Computed values

We ran PET-OMat-S (machine-learned potential) on B20 OsSi and found that its bulk modulus is 206 GPa. When PbTaCSn [P3m1] is calculated with PET-OMat-S (machine-learned potential), the bulk modulus is 61 GPa. When tetragonal In3PAs2 [I-4m2] is calculated with GFN1-xTB (tight binding), the bulk modulus is 57 GPa. When Sn6SSe2Te3 [C2/m] is calculated with PET-OMat-S (machine-learned potential), the bulk modulus is 45 GPa. When hexagonal TaNbC2 [P-6m2] is calculated with PET-MAD-S 1.6 (machine-learned potential), the bulk modulus is 245 GPa. When trigonal Sc2AlN3 [P-3m1] is calculated with GGA-PBE, the bulk modulus is 212 GPa. When Rh [Fm-3m] is calculated with GGA-PBE, the bulk modulus is 254 GPa. Experimentally, it has a bulk modulus of 270.4 GPa (measurement temperature between 1 and 300 K). We ran GGA-PBE on zinc-blende ZnTe and found that its bulk modulus is 44 GPa. Measurements on it find a bulk modulus of 50.9 GPa. We ran MACE-MPA-0 (machine-learned potential) on trigonal Cd2ZnSe3 [P3m1] and found that its bulk modulus is 44 GPa. We ran optB86b-vdW on bcc Nb and found that its bulk modulus is 183 GPa. Experiment gives Nb (Im-3m) a bulk modulus of 170.3 GPa (bcc). When trigonal SiSn [P-3m1] is calculated with GGA-PBE, the bulk modulus is 48 GPa. We ran PET-OMat-S (machine-learned potential) on orthorhombic ZrHfN2 [Pmmn] and found that its bulk modulus is 244 GPa. When orthorhombic ZrW [Cmmm] is calculated with GGA-PBEsol, the bulk modulus is 180 GPa. When rhombohedral Bi3SbS6 [R-3m] is calculated with PBE+D3(BJ), the bulk modulus is 37 GPa. When MgZnGe2O6 [R3] is calculated with GGA-PBEsol, the bulk modulus is 177 GPa. When Zr4As5P3 [Pm] is calculated with PET-OMAD-S (machine-learned potential), the bulk modulus is 119 GPa. We ran GFN1-xTB (tight binding) on monoclinic Pb6SeTe5 [P2/m] and found that its bulk modulus is 96 GPa. When tetragonal Mg4STe3 [P-4m2] is calculated with PET-MAD-S 1.6 (machine-learned potential), the bulk modulus is 39 GPa. When fcc Au is calculated with WC, the bulk modulus is 173 GPa. Measurements on it find a bulk modulus of 166 GPa (298 K). When trigonal Ga4Al2N5As [P3m1] is calculated with SevenNet-0 (machine-learned potential), the bulk modulus is 110 GPa. We ran GGA-PBEsol on MgAl2S4 [Fd-3m] and found that its bulk modulus is 85 GPa. We ran GGA-PBEsol on trigonal MgZn2S3 [P3m1] and found that its bulk modulus is 71 GPa. When TaMoIrCo5 [Amm2] is calculated with SevenNet-0 (machine-learned potential), the bulk modulus is 240 GPa. We ran r2SCAN meta-GGA on trigonal InAlN2 [P3m1] and found that its bulk modulus is 168 GPa. We ran DFT-LDA on MgZnO2 [Pmc21] and found that its bulk modulus is 142 GPa. We ran PET-OMAD-S (machine-learned potential) on rhombohedral SnSiC2 [R3m] and found that its bulk modulus is 163 GPa. When fcc Ag is calculated with PET-OMAD-S (machine-learned potential), the bulk modulus is 112 GPa. Measurements on Ag (Fm-3m) find a bulk modulus of 102 GPa. When rutile-type ZrO2 is calculated with PET-MAD-S 1.6 (machine-learned potential), the bulk modulus is 206 GPa. When ZrO2 (P21/c) is measured, the bulk modulus is 187 GPa (single crystal, average of single-crystal elastic constants from Brillouin scattering). We ran GGA-PBEsol on LiCu7O4 [C2/m] and found that its bulk modulus is 110 GPa. We ran GGA-PBE on AlPb2TaO6 [Amm2] and found that its bulk modulus is 144 GPa. We ran MACE-MPA-0 (machine-learned potential) on tetragonal In2AuAlSb4 [P-4m2] and found that its bulk modulus is 45 GPa. When trigonal Ga2AlAsSb2 [P3m1] is calculated with SevenNet-l3i5 (machine-learned potential), the bulk modulus is 42 GPa.